At the PBEsol level, trigonal Cu2GaAlO4 (P-3m1) shows a theoretical E_gap of 1.37 eV. Measurements on CuAl0.5Ga0.5O2 (alloy, R-3m) find a band gap of 2.84 eV (optical absorption).

At the PBEsol level, orthorhombic Co3Ni2Si10 (Immm) shows a length of lattice vector a of 3.764 Å, a unit cell dimension b of 5.333 Å, a c-axis lattice parameter of 18.84 Å, a crystal density of 5.049 g/cm3, a mean nearest-neighbour (NN) spacing of 2.295 Å and a shortest Co–X distance (X in the first shell) of 2.288 Å.

At the r²SCAN level, tetragonal CrMoO6 (P4/mbm) shows an E_f of -1.58 eV/atom.

At the PBEsol level, rhombohedral KLaO2 (R-3m) (on the lattice of KGdO2) (remark: without LO-TO splitting) shows a top zone-centre optical mode of 464 cm⁻¹.

According to PBE, orthorhombic NaCuH2S2 (Pccm) (-0.5% biaxial strain in the (010) plane) has a theoretical E_gap of 1.57 eV.

According to PBE+D3(BJ), a sheet of Zr2SSe3 has an electron affinity χ of 5.28 eV.

According to MACE-MPA-0 (machine-learned potential), monoclinic Fe2Pt3Ni3 (C2/m) (+1% biaxial strain in the (001) plane) has an E_strained − E_unstrained of 2.768 meV atom⁻¹ and a mean in-plane stress (negative in compression) of 3.296 GPa.

According to PBEsol, MnWO4 (Cmmm) (spins alternating (001) planes) has a crystal density of 7.867 g/cm3 and a mean nearest-neighbour (NN) spacing of 1.947 Å. Experimentally, MnWO4 (huebnerite, P2/c) has a density of 7.1 g/cm³.

At the PBEsol level, tetragonal La2FeAlO6 (P4/mmm) (remark: doubtful: it includes the strain energy of another functional's geometry) shows an E_f of -2.87 eV/atom.

At the PBEsol level, CrNbN2 (P4/mmm) shows a length of lattice vector a of 3.027 Å, a c-axis lattice parameter of 4.219 Å, a crystal density of 7.428 g/cm3, a mean nearest-neighbour (NN) spacing of 2.110 Å, a shortest N–X distance (X in the first shell) of 2.110 Å and a largest N–ligand distance in the first coordination shell of 2.140 Å.

At the HSE06+D3(BJ) level, a nanosheet of As2Se3 (-1.2% uniaxial strain along a shortest lattice vector) shows a valence band maximum below the vacuum level of 5.33 eV.

According to LDA, monoclinic YGaAl2N4 (C2/m) (+0.5% uniaxial strain along [100]) has a cell volume per atom of 10.0 Å^3/atom.